{"formula": "ScTaN2O", "sg": "Ima2", "xc": "GGA-PBEsol", "lowest optical phonon at the zone centre (negative if imaginary) [cm⁻¹]": 35.11}
{"formula": "BaSrGe4P4", "sg": "P2/m", "xc": "r²SCAN", "remark": "doubtful: it includes the strain energy of another functional's geometry", "energy of formation [eV/atom]": -0.4}
{"formula": "TiNi2Al9", "sg": "P-1", "xc": "GGA-PBEsol", "volume [Å³/atom]": 15}
{"formula": "cubic perovskite BaZrO3", "xc": "r²SCAN", "lowest optical phonon at the zone centre (negative if imaginary) [cm⁻¹]": 104.5, "mean electronic relative permittivity": 4.482, "long-wavelength refractive index (mean over directions)": 2.117, "birefringence (extraordinary less ordinary index)": 0.000, "measured": "electronic permittivity = 4"}
{"formula": "MgZnO2", "sg": "P4/mmm", "xc": "DD-r2SCANH", "calculated smallest direct gap [eV]": 5.766, "measured": "MgZnO2 (alloy, P63mc): band gap = 4.5 eV (film)"}
{"formula": "B2PAs", "sg": "P-4m2", "xc": "GGA-PBEsol", "lowest optical phonon at the zone centre (negative if imaginary) [cm⁻¹]": 245.3, "mean lattice thermal conductivity at 300 K [W/(m K)]": 412.6, "lattice thermal conductivity across the c axis at 300 K [W/(m K)]": 441.3, "lattice thermal conductivity along the c axis at 300 K [W/(m K)]": 355.1, "mean lattice thermal conductivity at 300 K with a single isotope of each element [W/(m K)]": 443.8}
{"formula": "Cs2TaSBr5", "sg": "I4mm", "xc": "GGA-PBEsol", "bulk modulus [GPa]": 12}
{"formula": "AgCuIn4", "sg": "P4/mmm", "xc": "GGA-PBEsol", "energy of formation [eV/atom]": 0.0}
{"formula": "Mg4Bi6O13", "sg": "Amm2", "xc": "MS-PBEl", "remark": "doubtful: it includes the strain energy of another functional's geometry", "energy of formation [eV/atom]": -1.5}
{"formula": "TiRuPdPt", "sg": "Pmmm", "xc": "MACE-MPA-0 (machine-learned potential)", "volume [Å³/atom]": 15}
{"formula": "SrCuO6I", "sg": "P312", "case": "ε = +1.5% along [1-100], all other strain components zero", "xc": "SevenNet-0+D3(BJ) (machine-learned potential)", "lowest optical phonon at the zone centre (negative if imaginary) [cm⁻¹]": 107.9}
{"formula": "LiCu6Ge", "sg": "P-6m2", "xc": "MACE-MPA-0 (machine-learned potential)", "remark": "without LO-TO splitting", "top optical phonon [cm-1]": 388}
{"formula": "Zr3SSe5", "sg": "P3m1", "xc": "HSE", "calculated smallest direct gap [eV]": 1.706}
{"formula": "HfZr2S2Se2Te2", "sg": "Cm", "xc": "optB88-vdW", "density of states within about 0.2 eV of the Fermi level [states/eV per atom]": 0.152}
{"formula": "La2Au3Ga", "sg": "Pmm2", "xc": "optB86b-vdW", "remark": "doubtful: it includes the strain energy of another functional's geometry", "energy of formation [eV/atom]": -0.8}
{"formula": "BaCu2GeSe4", "sg": "I222", "case": "biaxially strained by +1.5% in the (001) plane, cell otherwise fixed", "xc": "r2SCAN+rVV10", "calculated band gap [eV]": 0.4, "measured": "unstrained BaCu2GeSe4 (trigonal, P31): band gap = 1.88 eV (single crystal)"}
{"formula": "TiIrCu", "sg": "Cmcm", "case": "at the lattice parameters of ZrIrCu", "xc": "LDA", "density of states within about 0.2 eV of the Fermi level [states/eV per atom]": 0.739}
{"formula": "YHBrI", "sg": "R3m", "xc": "rVV10", "elastic constant C13 [GPa]": 9.38, "elastic constant C33 [GPa]": 37.28, "elastic constant C44 [GPa]": 7.18, "Poisson's ratio (Hill average)": 0.264}
{"formula": "TiV2", "sg": "I4/mmm", "xc": "N12", "density of states within about 0.2 eV of the Fermi level [states/eV per atom]": 1.782, "mean Fermi velocity [10⁵ m/s]": 2.616, "Drude plasma energy (mean over directions) [eV]": 5.447, "Drude plasma energy (in the basal plane) [eV]": 5.868, "Drude plasma energy (along c) [eV]": 4.490, "resistivity times mean free path, ρλ (mean over directions) [10⁻¹⁶ Ω m²]": 5.031}
{"formula": "ScAgSSe", "sg": "Cm", "xc": "LDA", "remark": "doubtful: it includes the strain energy of another functional's geometry", "energy of formation [eV/atom]": -1.3}
{"formula": "Ba2ZnTeO6", "sg": "Fm-3m", "xc": "GGA-PBEsol", "calculated band gap [eV]": 0.8, "measured": "Ba2ZnTeO6 (12-layer polytype, R-3m): band gap = 3.52 eV (powder, UV-visible absorption)"}
{"formula": "InSb", "xc": "HISS", "calculated band gap [eV]": 0.7, "measured": "band gap = 0.18 eV (zincblende, 298 K)"}
{"formula": "KAlO2", "sg": "C2", "xc": "GGA-PBEsol", "mean distance from the O site to its 2 nearest neighbours [Å]": 1.786}
{"formula": "HfZrTi2Si2", "sg": "Cm", "xc": "GGA-PBEsol", "bulk modulus [GPa]": 143}
{"formula": "Pb2Cd2SSe3", "sg": "R3m", "xc": "SevenNet-l3i5 (machine-learned potential)", "lowest optical phonon at the zone centre (negative if imaginary) [cm⁻¹]": 23.32}
{"formula": "Ga2S2Te", "sg": "Cc", "xc": "r2SCAN+SOC", "energy of formation [eV/atom]": -0.7}
{"formula": "Nb2Mo3N5", "sg": "P-6m2", "xc": "PET-MAD-S 1.6 (machine-learned potential)", "bulk modulus [GPa]": 255}
{"formula": "Ca2V2O7", "sg": "C2/m", "xc": "r2SCAN+D3(BJ)", "volume [Å³/atom]": 15}
{"formula": "LiMgAuSe2", "sg": "Pccm", "xc": "r2SCAN+D3(BJ)+SOC", "energy of formation [eV/atom]": -1.0}
{"formula": "V3C2N", "sg": "Immm", "xc": "MS-PBEl", "calculated band gap [eV]": 0.0}
{"formula": "LiNbTe2", "sg": "P63/mmc", "xc": "r²SCAN", "remark": "without LO-TO splitting", "top optical phonon [cm-1]": 333}
{"formula": "Rb2LiIrI6", "sg": "P-3m1", "case": "at p = 2 GPa", "xc": "HSE", "volume [Å³/atom]": 34}